formula; symmetry; system; functional; remark; result; expt.
Al2Si2O5(OH)4; Cc; (001) surface; r²SCAN+rVV10; -; γ_surf 0.5 J m-2; Al2Si2O5(OH)4 (kaolinite, P1): surface energy = 0.25 J/m² ((001) face, basal face, in dry atmosphere)
sinoite (disilicon dinitride oxide); -; -; diffusion Monte Carlo on cohesion (with LDA's fixed nodes, against r²SCAN+rVV10); -; cohesive energy correction ΔE_coh from diffusion quantum Monte Carlo -0.06 eV/atom; -
TaCr₂AlC₂; P6₃/mmc; -; r2SCAN; -; net magnetization 0.7 μB/atom; -
Ti4B2N; C2/m; -; PBEsol; -; "crystal density 4.85 g/cm3; energy above the convex hull of competing phases 17 meV atom⁻¹; density of states at the Fermi level 0.60 per eV per atom"; -
Ba2MnF7; P-1; -; r²SCAN+U; -; "largest atom-resolved magnetic moment 3.26 μ_B; saturation magnetic polarisation J_s 0.00 T; min(E_non-FM) − E_FM -19 meV per magnetic atom"; -
PbSn3Te4; Pm-3m; -; r²SCAN+rVV10; -; E_f -0.3 eV/atom; -
Pd2SnBi2; C2/m; -; r²SCAN+rVV10; -; E_f -0.3 eV/atom; -
Cu₃SiO₃; P222₁; -; r2SCAN; -; volume per atom 14 A^3/atom; -
strontium disilicide; Pnma; -; r2SCAN; -; E_f -0.4 eV/atom; SrSi2 (I41/amd): formation enthalpy = -0.4177 eV/atom (298 K, Knudsen effusion mass spectrometry and weight loss)
Ti₂VGa; Cmcm; double counting: fixed, bands: pbesol, kelvin: 600; PBEsol+DMFT at 600 K with a fixed double counting, paramagnetic; -; "DMFT spectral gap in the paramagnetic state 0.0 eV; mass enhancement m*/m from DFT+DMFT 1.52; coefficient of the T-linear electronic heat capacity per formula unit in DMFT 16.7 mJ/(mol K²); largest long-lived local moment of the paramagnet along a single axis from dynamical mean-field theory 0.88 μ_B; largest single-axis instantaneous local moment from dynamical mean-field theory 2.07 μ_B"; -
Hf2MnAl3; R-3m; (11-20) surface; r2SCAN; -; γ_surf 1.9 J m-2; -
Nb₃MnP₄; P-6m2; -; r²SCAN+rVV10; -; "largest atom-resolved magnetic moment 3.24 μ_B; saturation magnetic polarisation J_s 0.00 T; abs((N_↑ − N_↓)/(N_↑ + N_↓)) at E_F 0.00 %; min(E_non-FM) − E_FM -13 meV per magnetic atom"; -
cobalt monocarbide; P6₃/mmc; -; the RPA on formation and cohesion (on r²SCAN's orbitals); from ferromagnetic hcp Co; energy of formation from the elements within the RPA 0.69 eV/atom; -
WCo2Pt; I-4m2; -; LDA, by the generalised Bloch theorem; -; GBT spin-spiral energy gain ΔE vs. the lowest collinear state 0.0 meV per magnetic atom; -
Sr₂ZnCoO₄; P2₁/m; -; r²SCAN+U; -; "crystal density 5.49 g/cm3; energy above the convex hull of competing phases -1 meV atom⁻¹"; -
cesium antimony bromide; P-3m1; -; r²SCAN+rVV10; -; net magnetization 0.0 μB/atom; -
Co₃PdAs₂; P4mm; double counting: fixed, bands: r2scan, kelvin: 600; r²SCAN+DMFT at 600 K with a fixed double counting, paramagnetic; -; "DMFT spectral gap in the paramagnetic state 0.0 eV; largest long-lived local moment of the paramagnet along a single axis from dynamical mean-field theory 0.73 μ_B; largest single-axis instantaneous local moment from dynamical mean-field theory 1.55 μ_B"; -
Zn₃Sb₂P₄; P-1; no spin; r²SCAN+rVV10; -; E_f -0.2 eV/atom; -
V5Pd2Au4; I4/mmm; (110) surface; r2SCAN; -; γ_surf 1.4 J m-2; -
Pd₂Te; Pnma; -; r2SCAN; -; volume per atom 19 A^3/atom; -
barium oxide; P6₂22; -; r2SCAN; -; theoretical VBM–CBM gap 2.8 eV; BaO (Fm-3m): band gap = 4.2 eV (single crystal)
manganese cobaltite; P4₁22; -; r²SCAN+U; -; E_f -1.6 eV/atom; -
SrC₃; P2₁/c; -; r²SCAN+rVV10; -; volume per atom 15 A^3/atom; -
W2Mo2Mn; R-3m; -; r2SCAN; -; "crystal density 13.27 g/cm3; energy above the convex hull of competing phases 88 meV atom⁻¹; cohesion energy 6.00 eV/atom; density of states at the Fermi level 0.51 per eV per atom"; -
La₃Cr₂N₆; I4/mmm; double counting: fixed, bands: r2scan, kelvin: 600; r²SCAN+DMFT at 600 K with a fixed double counting, paramagnetic; -; "DMFT spectral gap in the paramagnetic state 0.0 eV; largest long-lived local moment of the paramagnet along a single axis from dynamical mean-field theory 0.68 μ_B; largest single-axis instantaneous local moment from dynamical mean-field theory 1.95 μ_B"; -
Y₉C; P6₃/mcm; -; r2SCAN; -; E_f -0.1 eV/atom; -
CeCu₂O₄; I4₁/a; -; r²SCAN+U; -; bulk modulus 174 GPa; -
rhombohedral Sb2Te3; R-3m; -; G0W0@HSE06 with spin-orbit coupling; -; "E_inv (G0W0, negative for inverted bands) -0.18 eV; energy margin of the topological classification (G0W0) 0.18 eV"; -
Ta₇BiP; Pmmn; -; r²SCAN+rVV10; -; E_f -0.2 eV/atom; -
BeP₂S₆; Fdd2; -; r2SCAN; -; "shear modulus of elasticity 22 GPa; tensile modulus 53 GPa"; -
BaCoInO₄; P6₃; -; r²SCAN+U; -; net magnetization 0.0 μB/atom; -
Sr2YMn2FeO9; P21/c; -; r²SCAN+U; -; E_f -2.6 eV/atom; -